{"compound": "tetragonal BaCuAsF", "space_group": "P4/nmm", "method": "PET-MAD-S 1.6 (machine-learned potential)", "volume per atom [Å³ per atom]": 20.5}
{"compound": "triclinic SrSbVO5", "space_group": "P-1", "system": "under biaxial strain of -2% in the (100) plane", "method": "hybrid DFT (HSE06)", "volume per atom [Å³ per atom]": 15.7}
{"compound": "rhombohedral CdBi2S4", "space_group": "R-3m", "system": "+0.75% uniaxial deformation along [1-100]", "method": "r2SCAN+D3(BJ)", "volume per atom [Å³ per atom]": 24.3}
{"compound": "tetragonal CaGa2Te4", "space_group": "P-42m", "method": "DFT (PBEsol)", "volume per atom [Å³ per atom]": 35.8}
{"compound": "monoclinic Ag4Hg2SiGeSe4Te4", "space_group": "C2", "method": "MACE-MPA-0 (machine-learned potential)", "volume per atom [Å³ per atom]": 30.2}
{"compound": "In4B3P7", "space_group": "Imm2", "method": "PET-MAD-S 1.6 (machine-learned potential)", "volume per atom [Å³ per atom]": 18.7}
{"compound": "rhombohedral CH6BF4N3", "space_group": "R3m", "system": "under an applied pressure of 3 GPa", "method": "rVV10", "volume per atom [Å³ per atom]": 7.9, "expt.": "CH6BF4N3 (R3m) at ambient pressure: volume 9.73 Å³/atom (diffraction)"}
{"compound": "monoclinic Sc4SnGeSe2", "space_group": "P2/m", "method": "AM05", "volume per atom [Å³ per atom]": 21.3}
{"compound": "tetragonal HfAg", "space_group": "P4/nmm", "method": "SevenNet-l3i5 (machine-learned potential)", "volume per atom [Å³ per atom]": 19.8}
{"compound": "trigonal Ga5AlB2N8", "space_group": "P3m1", "system": "under an applied pressure of 6 GPa", "method": "DFT (PBEsol)", "volume per atom [Å³ per atom]": 9.6}
{"compound": "rocksalt HgSe", "system": "under an applied pressure of 4.5 GPa", "method": "DFT (r2SCAN)", "volume per atom [Å³ per atom]": 22.4, "expt.": "HgSe (F-43m) at ambient pressure: volume 28.07 Å³/atom (diffraction)"}
{"compound": "H4FeO2Cl2", "space_group": "C2/m", "system": "-1.5% uniaxial strain along [001]", "method": "DFT (PBEsol)", "volume per atom [Å³ per atom]": 11.7, "expt.": "unstrained H4FeO2Cl2 (C2/m): volume 12.06 Å³/atom (diffraction)"}